Computed values

HgZnSn$_2$Bi$_4$ [No. 82] | DFT-HSE06 | computed band-gap energy 0.0 eV
SrCu$_2$S$_2$ [No. 164] | DFT-r2SCAN | formation energy -1.1 eV/atom
TiFe$_4$Au [No. 216] | r²SCAN+rVV10 (remark: doubtful) | N(E) within ~0.2 eV of E$_F$ 0.692 states/eV per atom | spin polarization near the Fermi level -55.79 % | maximum local spin moment 2.669 Bohr magnetons
RuRh$_3$ [No. 123] | RPA@r²SCAN | formation energy 0.0 eV/atom
LaYSe4 [C2/m] | DFT-PBEsol | CBM effective mass 0.40 m_0
CsZnTlF$_4$ [No. 107] | DFT-PBEsol | average volume per atom 18 Å³ per atom
Rh$_2$CdLi$_3$ [No. 65] | DFT-PBEsol (remark: without LO-TO splitting) | top zone-centre optical mode 444 cm⁻¹
Na$_4$AuIBrCl [No. 10] | MACE-MPA-0 (machine-learned potential) | average volume per atom 29 Å³ per atom
GaN (gallium nitride) [No. 194] | DFT-r2SCAN | average volume per atom 10 Å³ per atom; vs experimental value: GaN (P63mc): volume 11.52 Å³/atom (diffraction)
Mg$_2$NiO$_3$ [No. 71], -1.5% uniaxial strain along [100] | MACE-MPA-0 (machine-learned potential) | average volume per atom 10 Å³ per atom
Sc$_2$S$_3$ (scandium(III) sulfide) [No. 148] | DFT-r2SCAN | static k value 19
SrAgAs [P63/mmc] | PBE0 | computed band-gap energy 1.0 eV
CaWS$_4$ [No. 88] | DFT-HSE06 | computed band-gap energy 1.7 eV
La3LuNa4O4 [I4mm] | r²SCAN+D3(BJ) | computed band-gap energy 0.0 eV
ScGaAl$_2$N$_4$ [No. 65], at 8 GPa | PET-OMat-S (machine-learned potential) | average volume per atom 9 Å³ per atom
CaAl3Au4 [P4/mmm], on the lattice of CaMg3Au4 | DFT-r2SCAN | computed band-gap energy 0.0 eV